DFT results

YN, (001) film, about 15 Å thick / SCAN / electron affinity: 2.8 eV
CaF2 [Pnma], (001) surface, 7.0 Å film / DFT-LDA / electron affinity: 1.6 eV
Sr2ZrTiO6 [I4/m], (100) surface, 11.4 Å film / GGA-PBEsol / electron affinity: 2.9 eV
zinc-blende ZnSe(110) surface, 10.0 Å film / revPBE+D3(BJ) / electron affinity: 3.6 eV; vs lab value: electron affinity 4.12 eV ((110) face, photoemission ionisation energy minus band gap)
BiSi2TaO8(100) surface [I-4m2], 3.4 Å film / GGA-PBE / electron affinity: 4.8 eV
Cd3SeTe2(010) surface [Imm2], 20.2 Å film / DFT-LDA / electron affinity: 4.8 eV
Ga3PAs2(100) surface [Imm2], 3.9 Å film / GGA-PBEsol / electron affinity: 3.7 eV
ordered ZnS0.5Se0.5(10-10) surface [P63mc], 10.1 Å film / GGA-PBEsol / electron affinity: 3.9 eV
ordered Hf0.5Ti0.5O2(010) surface [P21/m], 3.6 Å film / LDA+U / electron affinity: 4.1 eV
hexagonal Na3Sb [P63/mmc], (0001) surface, 14.3 Å film / SCAN / electron affinity: 1.9 eV; vs lab value: Na3Sb (hexagonal, P63/mmc): electron affinity 2.5 eV (n-type)
Th2CeO6(001) surface [Immm], 17.5 Å film / r²SCAN / electron affinity: 2.7 eV
Ga2AlPAs2 [I-4m2], (100) surface, 7.9 Å film / PBE+D3 / electron affinity: 4.1 eV
ordered AlP0.2As0.6Sb0.2(11-20) surface [R3m], 4.0 Å film / r²SCAN / electron affinity: 3.6 eV
Sb2SSeTe [P21/m], sheet, 2 layers / PBE+D3 / electron affinity: 4.4 eV
ordered InSe0.5S0.5 [P63mc], 2D sheet, 1 layer / PBE+D3(BJ) (remark: doubtful) / electron affinity: 4.4 eV
ordered Mg0.5Zn0.5Cl2 [C2/m], 2D sheet, 4 layers / PBE+D3(BJ) / electron affinity: 3.4 eV